We ran PBEsol on SrCaCu$_4$O$_6$ in P2$_1$/m, no. 11 and found that its calculated smallest direct gap is 0.245 eV.
When Ni$_2$Pd$_8$Ga in C2/m, no. 12 (NM calculation) is calculated with OFR2 (remark: doubtful: it includes the strain energy of another functional's geometry), the energy relative to the ferromagnetic start is 98.61 meV per Ni atom.
We ran r2SCAN on B19 TiAu in Pmma, no. 51 (ε_[010] = +0.75%, uniaxial) and found that its density of states within about 0.2 eV of the Fermi level is 0.763 states/eV per atom, its mean Fermi velocity is 3.604 10⁵ m/s, its spin polarisation near the Fermi level is 3.28 %, its largest spin moment on one atom is 0.900 μB, its energy relative to the unstrained cell is 0.238 meV/atom and its uniaxial stress, positive in tension is 0.734 GPa. As measured, unstrained TiAu (orthorhombic Pmma) has an ordered moment of 0.15 μB (for Ti, neutron diffraction).
We ran PBEsol on TiAu2 in I4/mmm (+1.5% biaxial strain in the (110) plane) and found that its net moment is 0.1 μB per atom.